AuCrS2 [R-3m, no. 166] ((10-10) in-plane biaxial strain of -1%) was studied in WC, where its highest spin moment of any atom equals 2.845 μ_B.
Within PBEsol, ordered Ti0.2Hf0.8 [R-3m, no. 166] (remark: doubtful) is found to have a highest spin moment of any atom of 0.825 μ_B.
Ba2LaRuO6 [R-3, no. 148] (uniaxially strained by +1% along [0001]) was studied in TASK (remark: not the ground state), where its highest spin moment of any atom equals 2.177 μ_B. Experiment gives unstrained Ba2LaRuO6 (P-1) an ordered moment of 1.96 μB (powder, for Ru, neutron diffraction).
CaRuO4 [I4_1/a, no. 88] ((001) in-plane biaxial strain of +0.5%) was studied in PBEsol, where its highest spin moment of any atom equals 0.794 μ_B, its strain-induced change in total energy equals 0.329 meV/atom and its mean biaxial stress (tension positive) equals 0.824 GPa.
Within PBEsol+U, MnSnF6 [Fm-3m, no. 225] (remark: not the ground state) is found to have a highest spin moment of any atom of 4.599 μ_B.
AgCuMnSiTe4 [I-4] was studied in r²SCAN+rVV10, where its highest spin moment of any atom equals 4.493 μ_B.
Within PBEsol+SOC, GdAsO4 [I4_1/amd, no. 141] is found to have a highest spin moment of any atom of 6.750 μ_B and a maximum absolute site-resolved orbital moment m_orb of 0.014 μ_B.
BaCrF6 [R-3m, no. 166] ((0001) in-plane biaxial strain of +1%) was studied in r²SCAN, where its highest spin moment of any atom equals 1.783 μ_B, its strain-induced change in total energy equals 1.177 meV/atom and its mean biaxial stress (tension positive) equals 1.226 GPa.
K2FeGeTe4 [I-42m] was studied in r²SCAN+rVV10, where its highest spin moment of any atom equals 3.500 μ_B.
Within r²SCAN+rVV10, Mn3Te4 [R-3m] is found to have a highest spin moment of any atom of 4.507 μ_B.
CoPt3O6 [Cmmm, no. 65] (at 4 GPa) was studied in r²SCANh (remark: not the ground state), where its highest spin moment of any atom equals 2.713 μ_B.
Mg3Mn3Se4Te2 [P3m1, no. 156] was studied in LDA (remark: not the ground state), where its highest spin moment of any atom equals 4.825 μ_B.
Within r²SCAN, PdRuF6 [R-3, no. 148] is found to have a highest spin moment of any atom of 1.400 μ_B.
Within PBE0, CuAgCoBr4 [I-4, no. 82] (uniaxially strained by +3% along [110]) is found to have a highest spin moment of any atom of 2.658 μ_B, a strain-induced change in total energy of 1.221 meV/atom and a uniaxial stress (+ tensile, − compressive) of 0.450 GPa.
WVTe4 [P-6m2, no. 187] was studied in optB86b-vdW, where its highest spin moment of any atom equals 0.879 μ_B.
ErVO4 [I4_1/a, no. 88] was studied in MS1, where its highest spin moment of any atom equals 2.908 μ_B.
Within PBEsol+U, R-phase BiFeO3 (uniaxially strained by -0.5% along [0001]) is found to have a highest spin moment of any atom of 4.268 μ_B. Experiment gives BiFeO3 (R3c) an ordered moment of 3.9 μB (for Fe, give or take 0.2, including the spin that spreads onto neighbouring oxygen, at 5 K, by inelastic neutron scattering, on a single crystal).
Within PBEsol, OsHCl6 [C2/m, no. 12] (at 2 GPa) is found to have a highest spin moment of any atom of 1.471 μ_B.
Within Hartree-Fock, Ni2SiO4 spinel ((110) in-plane biaxial strain of +1.6%) is found to have a highest spin moment of any atom of 1.907 μ_B, a strain-induced change in total energy of 6.441 meV/atom and a mean biaxial stress (tension positive) of 6.636 GPa. Measurements on Ni2SiO4 (Pnma) find an ordered moment of 2.08 μB (for Ni, the larger of two sites' moments, at 2 K, by neutron diffraction, on a powder).
Within EV93, ScSbNi2O6 [R3, no. 146] ((11-20) in-plane biaxial strain of -0.5%) (remark: not the ground state) is found to have a highest spin moment of any atom of 1.606 μ_B. Experimentally, unstrained ScSbNi2O6 (R3) has an ordered moment of 1.72 μB (for Ni, 4 K, neutron powder diffraction).
Within mBEEF, Na2MoOBr5 [I4mm, no. 107] (remark: not the ground state; doubtful: it relaxed to a cell whose proportions differ from the given one's by over 8%) is found to have a highest spin moment of any atom of 0.959 μ_B.
InNiF6 [R-3, no. 148] was studied in r²SCAN+rVV10, where its highest spin moment of any atom equals 2.248 μ_B.
Within r²SCAN, orthorhombic CuGeO3 (uniaxially strained by -1% along [010]) (remark: not the ground state) is found to have a highest spin moment of any atom of 0.687 μ_B.
BeMn4Se2Te3 [Cm, no. 8] (using the BeCd4Se2Te3 cell parameters) was studied in r²SCAN+rVV10, where its highest spin moment of any atom equals 4.620 μ_B.